First-principles data

L12 Pt3Ag, +1% biaxial strain parallel to (110) by EAM (force field) (remark: without LO-TO splitting) → highest-frequency Γ mode without LO–TO splitting 190 cm-1
zinc-blende aluminum nitride, -2% biaxial strain parallel to (111) by PBE+D3(BJ)-ATM (remark: without LO-TO splitting) → highest-frequency Γ mode without LO–TO splitting 688 cm-1; vs expt.: AlN (F-43m): highest zone-centre phonon = 646 cm⁻¹ (film, infrared spectroscopic ellipsometry)
Mo2S3Te [Imm2, No. 44], -0.8% strain applied along the [100] axis by LDA (remark: doubtful: the gap is so narrow that the bands may be inverted) → directionally averaged hole effective mass (harmonic mean) 1.666 m0
In2GaP2As [Imm2, No. 44] by PBEsol → unit-cell parameter a 4.102 Å, lattice parameter b 12.27 Å, lattice parameter c 5.818 Å, calculated density 4.947 g/cm³, average nearest-neighbor distance 2.437 Å
HfZrMo2N4 [Cm, No. 8] by PBEsol → atomic volume 11 Å3/atom
rhombohedral Sb2Se3 [R-3m] by PBE+D3(BJ) → elastic constant C44 29.93 GPa
rock-salt HfC [Fm-3m] by AM05 → bulk modulus B 255 GPa; vs expt.: bulk modulus = 242 GPa (room-temperature experiment of Brown et al. 1966)
ScPb2NbO6 [P4/mmm, No. 123] by HSE06 → theoretical minimum direct band gap 2.403 eV; vs expt.: ScPb2NbO6 (alloy, Pm-3m): band gap = 3.2 eV (optical absorption edge)
Mg2GeSiN4 [Pc], +2% uniaxial strain along [100] by rSCAN → theoretical electronic band gap 4.1 eV
WSeTe [R3m, No. 160] by WC → theoretical electronic band gap 0.7 eV
Cs2PtC2 [P-3m1], +4.5% uniaxial strain along [0001] by PBE → strain energy 39.97 meV per atom, uniaxial stress (tension positive) 8.758 GPa
Pd3Zn3SnGe [Pm, No. 6] by PBEsol → formation energy -0.3 eV per atom
Cs2CdSnBr5Cl [Amm2, No. 38], at the lattice parameters of Cs2PbSnBr5Cl by PBEsol → theoretical electronic band gap 0.8 eV
Fe5Co6Pt2Ni [P4mm, No. 99] by optB88-vdW (remark: doubtful: it includes the strain energy of another functional's geometry) → formation energy 0.0 eV per atom
cuprite-type argentous oxide by PBE → atomic volume 19 Å3/atom; vs expt.: volume = 17.98 Å³/atom (diffraction)
HfMo2N3 [C2/m, No. 12] by r2SCAN → density of states within about 0.4 eV of the Fermi energy 0.341 states/eV per atom
Li5HfP3 [C2/c, No. 15] by PBE0@PBE → theoretical minimum direct band gap 2.560 eV
zinc silicon nitride [P3m1, No. 156] by PET-MAD-S 1.6 (machine-learned potential) → bulk modulus B 185 GPa
yttrium niobate [Cmmm, No. 65], under 4.5 GPa pressure by PBEsol → theoretical electronic band gap 2.4 eV; vs expt.: YNbO4 (monoclinic fergusonite, C2/c) at ambient pressure: band gap = 4.55 eV (powder, UV-vis diffuse reflectance)
Al2CS [R3m] by PBEsol → formation energy -0.5 eV per atom
ZrSSe, nanosheet, +3% equibiaxial in-plane strain by optB88-vdW (remark: doubtful) → electron affinity (EA) 5.2 eV
Tl2SbBi [P4/mmm, No. 123], +2% strain applied along the [001] axis by PBEsol → unit-cell parameter a 4.705 Å, lattice parameter c 5.282 Å, calculated density 10.50 g/cm³, average nearest-neighbor distance 3.327 Å, shortest Tl–X distance (X in the first shell) 3.327 Å, longest Tl bond length in the first coordination shell 3.537 Å
bromine trifluoride [Cmc2_1, No. 36], +1% biaxial strain parallel to (001) by MACE-MPA-0+D3(BJ) (machine-learned potential) → strain energy 0.121 meV per atom, mean biaxial stress (tension positive) 0.110 GPa
Pb2SnTiO6 [Fm-3m, No. 225] by r2SCAN → formation energy -2.0 eV per atom